When copper gallium sulfide (R-3m, rhombohedral) is calculated with MACE-MPA-0 (machine-learned potential), the elastic constant C44 is 7.79 GPa and the Poisson's ratio (Hill average) is 0.371.
When AlGaN₂ (R3m, rhombohedral) (+3.6% biaxial strain in the (0001) plane) is calculated with hybrid DFT (HSE06), the calculated smallest direct gap is 3.403 eV.
When Cs2KRbAu4Se4 (Imm2) (-2% uniaxial strain along [100]) is calculated with DFT (PBEsol), the energy relative to the unstrained cell is 1.632 meV/atom and the uniaxial stress, positive in tension is -0.815 GPa.
We ran SevenNet-0 (machine-learned potential) on AgCdLaSb₂ (P3m1, trigonal) (+1.5% shear strain between [11-20] and [1-100]) and found that its lowest optical phonon at the zone centre (negative if imaginary) is 44.65 cm⁻¹.
We ran DFT (r2SCAN) on As₃Cd₃S₂Sc₃Se (Cm, monoclinic) and found that its mean distance from S to its 4 nearest neighbours is 2.583 Å and its mean distance from Se to its 4 nearest neighbours is 2.685 Å.
We ran PET-OMat-S (machine-learned potential) on Ag2CdTiTe4 (I-42m) and found that its bulk modulus is 39 GPa.
When Pb₅SeTe₄ (C2/m, monoclinic) (+1% biaxial strain in the (010) plane) is calculated with DFT (LDA), the calculated smallest direct gap is 0.595 eV.
When CaYCu2Ga4 (Amm2) is calculated with r2SCAN+SOC, the formation energy is -0.5 eV per atom.
When ZrAgGa2 (P4/mmm) is calculated with vdW-DF-cx (remark: doubtful: it includes the strain energy of another functional's geometry), the formation energy is -0.4 eV per atom.
When TiTa2W3N6 (P3m1) is calculated with DFT (r2SCAN), the density of states within about 0.4 eV of the Fermi level is 0.357 states/eV per atom.
When Cu₂GaMn (P4/mmm, tetragonal) is calculated with hybrid DFT (HSE06) (remark: not the ground state; doubtful: it relaxed to a cell whose proportions differ from the given one's by over 8%), the lowest optical phonon at the zone centre (negative if imaginary) is 114.2 cm⁻¹.
We ran PET-OMat-S (machine-learned potential) on Ca₂CoO₃ (P-3m1, trigonal) and found that its lowest optical phonon at the zone centre (negative if imaginary) is 132.2 cm⁻¹.
We ran hybrid DFT (HSE06) on Cu₂Se₂SiTe₂Zn (Fmm2, orthorhombic) (+2% uniaxial strain along [001]) and found that its calculated band gap is 1.0 eV.
When defect chalcopyrite zinc indium selenide is calculated with hybrid DFT (HSE06), the calculated smallest direct gap is 1.953 eV. In experiments on it, the smallest direct gap is 1.82 eV (thiogallate, 300 K, optical).
We ran HSEsol+SOC on IrO2 (P42/mnm) (+1.5% uniaxial strain along [001]) and found that its density of states within about 0.2 eV of the Fermi level is 0.259 states/eV per atom.
We ran HISS on HgMg₃S₂SeTe (Cm, monoclinic) and found that its volume is 27 Å³ per atom.
When LiMgNaSe₂ (I-4m2, tetragonal) is calculated with QSGW, the calculated smallest direct gap is 4.204 eV.
When cubic boron nitride is calculated with LMBJ, the calculated band gap is 5.8 eV. Experiment gives it a band gap of 6.4 eV (cubic).
When SeSn₃Te₇Zr (Pm, monoclinic) is calculated with rev-vdW-DF2 (remark: doubtful: it includes the strain energy of another functional's geometry), the formation energy is -0.3 eV per atom.
When Cd₂MgSe₂Te (Cm, monoclinic) is calculated with DFT (r2SCAN) (remark: without LO-TO splitting), the highest zone-center phonon frequency is 279 cm⁻¹.
When Sr6SnO8 (Fm-3m) is calculated with MACE-MPA-0 (machine-learned potential), the lowest optical phonon at the zone centre (negative if imaginary) is 69.40 cm⁻¹.
We ran MACE-MPA-0+D3(BJ) (machine-learned potential) on MgCd2WO6 (R3) (at 2.5 GPa) (remark: doubtful) and found that its volume is 12 Å³ per atom.
When L21 Co₂FeGa (-1.5% uniaxial strain along [111]) is calculated with hybrid DFT (HSE06), the calculated band gap is 0.0 eV. As measured, unstrained Co2FeGa (Fm-3m) has a band gap of 0 eV (metallic, no gap).
We ran MS-PBEl on AuMoZr₂ (Fm-3m, cubic) (+3% biaxial strain in the (001) plane) and found that its volume is 19 Å³ per atom.